DFT results

## 2H graphite (carbon), ultrathin sheet, 2 layers
SCAN results
remark: doubtful
work function: 4.3 eV
expt.: C (graphene, P63/mmc): work function 4.31 eV (monolayer, film, 300 K, scanning Kelvin probe microscopy with gold-calibrated tip)

## L12 ScIr3 [Pm-3m, cubic], (111) face, 11.2 Å film
r2SCAN results
work function: 4.5 eV